Simulation summary

triclinic Al₃In₃PAs₅ (space group P1) was studied in PET-OMAD-S+D3(BJ) (machine-learned potential), where its formation energy per atom equals -0.25 eV/atom.
tetragonal TaPdZn₂ (space group P4/mmm) was studied in PBEsol, where its formation energy per atom equals -0.24 eV/atom.
Within PBEsol, monoclinic InVO4 (space group C2/m) is found to have a formation energy per atom of -2.07 eV/atom.
Within r²SCAN, orthorhombic TiV₂C (space group Cmcm) is found to have a formation energy per atom of -0.47 eV/atom.
monoclinic Rb₂TlTb₃S₆ (space group C2/m) was studied in MACE-MPA-0+D3(BJ) (machine-learned potential), where its formation energy per atom equals -1.87 eV/atom.
triclinic Sn₂HgBi₂ (space group P-1) was studied in PBEsol, where its formation energy per atom equals 0.01 eV/atom.
Within PET-MAD-S 1.6 (machine-learned potential), RhGa3 (space group P42/mnm) is found to have a formation energy per atom of -0.43 eV/atom. Measurements on RhGa3 (P42/mnm) find a formation enthalpy of -179.6 kJ/mol (powder, high-temperature direct synthesis calorimetry).
orthorhombic Y₃GaSi₃ (space group Imm2) was studied in r²SCAN+SOC (remark: doubtful: it includes the strain energy of another functional's geometry), where its formation energy per atom equals -0.83 eV/atom.
orthorhombic CuCrSnSe₄ (space group Imma) was studied in PBEsol (remark: doubtful: it includes the strain energy of another functional's geometry), where its formation energy per atom equals -0.37 eV/atom.
Within r²SCAN+D3(BJ), monoclinic W₄S₄TeSe₃ (space group Cm) is found to have a formation energy per atom of -0.70 eV/atom.
Within HSE06, tetragonal Ag₄Zn₅Al (space group P4/mmm) (remark: doubtful: it includes the strain energy of another functional's geometry) is found to have a formation energy per atom of -0.01 eV/atom.
Within r²SCAN+D3(BJ), monoclinic InGaS₂ (space group Cm) (remark: doubtful: it relaxed to a cell whose proportions differ from the given one's by over 8%) is found to have a formation energy per atom of -0.73 eV/atom.
Within r²SCAN, orthorhombic BaAl₂S₂Se₂ (space group Cccm) is found to have a formation energy per atom of -1.64 eV/atom.
Within LDA, rhombohedral HfNbV₂C₄ (space group R3m) (remark: doubtful: it includes the strain energy of another functional's geometry) is found to have a formation energy per atom of -0.60 eV/atom.
orthorhombic Ta₃V₂Mo₃ (space group Immm) was studied in PBEsol, where its formation energy per atom equals -0.13 eV/atom.
Within PBEsol, tetragonal Ba₂CaMg₃ (space group P4/mmm) is found to have a formation energy per atom of -0.07 eV/atom.